* CuAu-ordered CuAlSe2 (space group P-4m2, tetragonal): r2SCAN+D3(BJ) mean atomic volume 21.1 Å3/atom; vs experiment: CuAlSe2 (I-42d): volume = 21.54 Å³/atom (diffraction)
* monoclinic Pb6S5 (space group C2/m, monoclinic): r2SCAN a-axis length 7.181 Å, cell length b 12.46 Å, c-axis lattice parameter 7.243 Å, D_calc 7.623 g/cm^3, mean nearest-neighbour distance 2.944 Å, conventional unit-cell parameter β 109.3 °